First-principles data

Sn2Ge2STe3 (#6); r2SCAN+rVV10; lattice constant a 4.691 Å; lattice constant b 4.147 Å; lattice constant c 11.72 Å
YCrO4F (#12); HSE06; lattice constant a 9.212 Å; lattice constant b 7.148 Å; lattice constant c 6.629 Å
HfTi4NbN6 (P3m1), Mn substituting for Ti (site 1 of 4), 1 in 16; PBEsol; lattice constant a 3.033 Å; lattice constant c 14.88 Å; mean distance from the doped site to its 6 nearest neighbours 2.161 Å; change in volume per atom 0.204 %
CrRh3 (P63/mmc), Ni substituting for Cr, 25% Ni; PBEsol; lattice constant a 5.320 Å; lattice constant c 4.225 Å; mean distance from the doped site to its 12 nearest neighbours 2.637 Å; change in volume per atom 0.071 %
InAl5P4As2 (Pm); r²SCAN; lattice constant a 6.871 Å; lattice constant b 3.966 Å; lattice constant c 9.711 Å
AlSb (#216), substitutional Ta impurity at the Al site (Ta_Al), 1 in 27; HSE06; lattice constant a 6.181 Å; mean distance from the doped site to its 4 nearest neighbours 2.740 Å; change in volume per atom 0.529 %
Mn2ZrCSi (#63); PBEsol; lattice constant a 3.485 Å; lattice constant b 10.30 Å; lattice constant c 6.814 Å
Ca4LaB3O10 (#8); HSE06; lattice constant a 8.156 Å; lattice constant b 16.08 Å; lattice constant c 3.633 Å; vs measured: a = 8.166, b = 16.076, c = 3.631 Å (295 K, powder XRD, on the paper's own axes)
Ca2Pt7GaSi3 (#119); r²SCAN; lattice constant a 4.017 Å; lattice constant c 27.64 Å
Sn2GeSi5 (#156); r²SCAN; lattice constant a 4.051 Å; lattice constant c 26.86 Å
Rh3Al (I4/mmm); r²SCAN; lattice constant a 3.831 Å; lattice constant c 7.446 Å; density 10.20 g/cm³; mean distance to the nearest neighbour 2.671 Å; shortest distance between two atoms 2.671 Å; vs measured: Rh3Al (phase not stated): density = 10.089 g/cm³ (X-ray)
Co2ZnSn4 (#166); r²SCAN; lattice constant a 4.215 Å; lattice constant c 26.00 Å; density 8.194 g/cm³; mean distance to the nearest neighbour 2.565 Å; shortest distance between two atoms 2.495 Å
Na2AgSbCl6 (#146), substitutional Mg impurity at the Ag site (Mg_Ag), 1 in 4; r²SCAN; lattice constant a 6.911 Å; lattice constant c 18.66 Å; mean distance from the doped site to its 6 nearest neighbours 2.541 Å; change in volume per atom -0.236 %
corundum-type In2O3 (R-3c), Fe substituting for In, 1 in 16; r²SCAN; lattice constant a 5.482 Å; lattice constant c 14.51 Å; mean distance from the doped site to its 6 nearest neighbours 2.087 Å; change in volume per atom -1.275 %
Sn2Si3C2Ge3 (I-4m2); r²SCAN; lattice constant a 3.754 Å; lattice constant c 26.52 Å
Nb5Sn (#12), substitutional Al impurity at the Sn site (Al_Sn), 1 in 4; r²SCAN; lattice constant a 4.593 Å; lattice constant b 13.79 Å; lattice constant c 3.469 Å; mean distance from the doped site to its 14 nearest neighbours 3.052 Å; change in volume per atom -1.155 %